formula  space group  system  experimental value  functional  calculated largest spacing between adjacent energy levels near the Fermi level [eV]  calculated highest occupied to lowest unoccupied eigenvalue gap [eV]  cell spin magnetic moment [μB]  maximum atom-resolved spin moment [μB]
O₂SrZn  Pna2₁  N replacing O (site 1 of 2), 1 in 16  O2SrZn (Pnma): band gap = 3.95 eV (nanostructure, optical absorption edge)  HSE06 hybrid DFT  2.438  2.438  1  0.576